Calculated properties

Formula; Symmetry; Functional; Calculated minimum direct band gap [eV]; observed
Ba2 Bi2 Li1 Na1; P-6m2, #187; hybrid DFT (HSE06); 0.98; -
BaMg2P2; P-3m1; hybrid DFT (HSE06); 2.50; -
C1 O5 Pb3; Pna21, #33; r2SCAN+rVV10; 2.96; -
Nb2O5; C2; hybrid DFT (HSE06); 3.73; Nb2O5 (orthorhombic T-phase, Pbam): band gap = 3.42 eV (powder, UV-vis spectroscopy)